Computed values

When Mn3Ge (P63/mmc) is measured, the ordered moment is 2.5 μB (for Mn, roughly, at 100 K, by neutron diffraction, on a powder). GGA-PBEsol predicts that cubic Heusler Mn3Ge (space group Fm-3m) (remark: doubtful) has a density of states within about 0.4 eV of the Fermi energy of 0.776 states/eV per atom, a spin polarisation near the Fermi level of 77.19 % and a max. atomic spin moment ms of 2.575 Bohr magnetons.
GGA-PBEsol predicts that a neutral tungsten monovacancy (8-fold site) in NbW3 (space group #65) (36-atom host supercell) has a density of states within about 0.4 eV of the Fermi energy of 0.580 states/eV per atom.